DFT results

We ran r²SCAN+rVV10 on AuIn31Te16Se32 (Cm) and found that its bulk elastic modulus is 18 GPa.
We ran r2SCAN meta-GGA on NaCl-type STi and found that its highest magnetic moment on any atom is 1.11 Bohr magnetons, its saturation magnetisation μ_0M_s is 0.00 T, its absolute spin polarisation at the Fermi level is 0.00 % and its E(lowest non-FM order) − E(FM) is -63.4 meV per magnetic atom.
When a (10-10)-oriented surface of CaCu2Zn3 (P6/mmm) is calculated with r2SCAN meta-GGA, the r²SCAN adsorption energy E_ads of molecularly adsorbed H2O is -0.76 eV.
In experiments on TaTe2 (phase not stated), the density is 9.4 g/cm³ (monoclinic). When 1T-TaTe2 (P-3m1) is calculated with r²SCAN+D4, the mass density is 8.69 g/cm^3, the formation energy with respect to competing phases is 37 meV/atom and the total DOS at the Fermi energy is 0.60 per eV per atom.
We ran r2SCAN meta-GGA on a neutral missing Zn atom (v_Zn) in Se4SiZn2 (I-42m) (Zn-rich) and found that its defect formation energy is 3.52 eV.
When an interstitial H atom (H_i) in HoTe2Tl (R-3m) is calculated with a hydrogen-like model (on r²SCAN+rVV10's band mass) (remark: a hydrogen-like estimate; 4f levels left out), the defect acceptor charge transition level (CTL) relative to EV from the HSE06 hybrid functional is 0.01 eV and the HSE06-calculated depth ΔE of the deepest defect level from the closer of Ec and Ev is 0.01 eV.
When Ag5Cd8 (I-43m) is measured, the volume is 19.00 Å³/atom (diffraction). We ran r2SCAN meta-GGA on Ag5Cd8 (I-43m) and found that its atomic volume is 19.3 Å3/atom.
When a (211)-oriented surface of CoNb4Si (P4/mcc) (no spin) is calculated with GGA-PBEsol, the γ_surf is 2.63 J m⁻².